Q: What does r2SCAN+DMFT at 600 K with a fixed double counting give for MAB phase Mn2AlB2 [Cmmm]?
A: The daylight transmittance of a metal's 10 nm film by DMFT is 33 %, the paramagnet's gap in DMFT's optics is 0.0 eV, the weight of the conductivity under 0.5 eV by DMFT, as a share of the bands' is 89 %, the absorption coefficient at 5000 nm by DMFT is 18.4 per μm, the reflectance at 5000 nm by DMFT is 78 % and the solar absorptance of a flat surface by DMFT is 50.9 %.
In the lab, it shows a band gap of 0 eV (metallic, no gap).

Q: What does r2SCAN+DMFT at 600 K with a fixed double counting give for Tb2Co2In [Cmmm] (remark: 4f levels left out)?
A: The daylight transmittance of a metal's 10 nm film by DMFT is 25 %, the paramagnet's gap in DMFT's optics is 0.0 eV, the weight of the conductivity under 0.5 eV by DMFT, as a share of the bands' is 104 %, the absorption coefficient at 5000 nm by DMFT is 28.9 per μm, the reflectance at 5000 nm by DMFT is 85 % and the solar absorptance of a flat surface by DMFT is 39.5 %.

Q: What does r2SCAN+DMFT at 600 K with a fixed double counting give for Co5Si2B [I4/mcm]?
A: The daylight transmittance of a metal's 10 nm film by DMFT is 30 %, the paramagnet's gap in DMFT's optics is 0.0 eV, the weight of the conductivity under 0.5 eV by DMFT, as a share of the bands' is 83 %, the absorption coefficient at 5000 nm by DMFT is 31.5 per μm, the reflectance at 5000 nm by DMFT is 86 % and the solar absorptance of a flat surface by DMFT is 46.2 %.

Task: estimate the r2SCAN+DMFT at 600 K with no U on the anions and a fixed double counting result for Heusler Ni2MnSb [Fm-3m].
Answer: daylight transmittance of a metal's 10 nm film by DMFT 32 %, paramagnet's gap in DMFT's optics 0.0 eV, weight of the conductivity under 0.5 eV by DMFT, as a share of the bands' 86 %, absorption coefficient at 5000 nm by DMFT 28.4 per μm, reflectance at 5000 nm by DMFT 85 % and solar absorptance of a flat surface by DMFT 44.6 %

Q: What does r2SCAN+DMFT at 600 K with a fixed double counting give for Hf2MnCo5B2 [P4/mbm]?
A: The daylight transmittance of a metal's 10 nm film by DMFT is 18 %, the paramagnet's gap in DMFT's optics is 0.0 eV, the weight of the conductivity under 0.5 eV by DMFT, as a share of the bands' is 65 %, the absorption coefficient at 5000 nm by DMFT is 22.6 per μm, the reflectance at 5000 nm by DMFT is 78 % and the solar absorptance of a flat surface by DMFT is 41.9 %.

Task: estimate the r2SCAN+DMFT at 600 K with a fixed double counting result for Fe3GaGe2 [P6/mmm].
Answer: daylight transmittance of a metal's 10 nm film by DMFT 28 %, paramagnet's gap in DMFT's optics 0.0 eV, weight of the conductivity under 0.5 eV by DMFT, as a share of the bands' 64 %, absorption coefficient at 5000 nm by DMFT 29.0 per μm, reflectance at 5000 nm by DMFT 82 % and solar absorptance of a flat surface by DMFT 46 %

Q: What does r2SCAN+DMFT at 600 K with a fixed double counting give for ZrCoH3 [Cmcm]?
A: The daylight transmittance of a metal's 10 nm film by DMFT is 30 %, the paramagnet's gap in DMFT's optics is 0.0 eV, the weight of the conductivity under 0.5 eV by DMFT, as a share of the bands' is 77 %, the absorption coefficient at 5000 nm by DMFT is 30.5 per μm, the reflectance at 5000 nm by DMFT is 87 % and the solar absorptance of a flat surface by DMFT is 52.6 %.

Task: estimate the r2SCAN+DMFT at 600 K with a fixed double counting result for tetragonal Heusler Rh2FeSn.
Answer: daylight transmittance of a metal's 10 nm film by DMFT 22 %, paramagnet's gap in DMFT's optics 0.0 eV, weight of the conductivity under 0.5 eV by DMFT, as a share of the bands' 121 %, absorption coefficient at 5000 nm by DMFT 27.4 per μm, reflectance at 5000 nm by DMFT 83 % and solar absorptance of a flat surface by DMFT 38 %

Q: What does r2SCAN+DMFT at 600 K with a fixed double counting give for Fe3Ga4 [C2/m]?
A: The daylight transmittance of a metal's 10 nm film by DMFT is 22 %, the paramagnet's gap in DMFT's optics is 0.0 eV, the weight of the conductivity under 0.5 eV by DMFT, as a share of the bands' is 80 %, the absorption coefficient at 5000 nm by DMFT is 21.2 per μm, the reflectance at 5000 nm by DMFT is 79 % and the solar absorptance of a flat surface by DMFT is 47.7 %.
Experiment gives it a band gap of 0 eV (a metal, no gap).

Task: estimate the r2SCAN+DMFT at 600 K with a fixed double counting result for Mn6Fe7 [R-3m].
Answer: daylight transmittance of a metal's 10 nm film by DMFT 17 %, paramagnet's gap in DMFT's optics 0.0 eV, weight of the conductivity under 0.5 eV by DMFT, as a share of the bands' 56 %, absorption coefficient at 5000 nm by DMFT 29.4 per μm, reflectance at 5000 nm by DMFT 84 % and solar absorptance of a flat surface by DMFT 32 %

Q: What does r2SCAN+DMFT at 600 K with a fixed double counting give for Fe2NiB [I-4]?
A: The daylight transmittance of a metal's 10 nm film by DMFT is 21 %, the paramagnet's gap in DMFT's optics is 0.0 eV, the weight of the conductivity under 0.5 eV by DMFT, as a share of the bands' is 95 %, the absorption coefficient at 5000 nm by DMFT is 29.1 per μm, the reflectance at 5000 nm by DMFT is 84 % and the solar absorptance of a flat surface by DMFT is 35.4 %.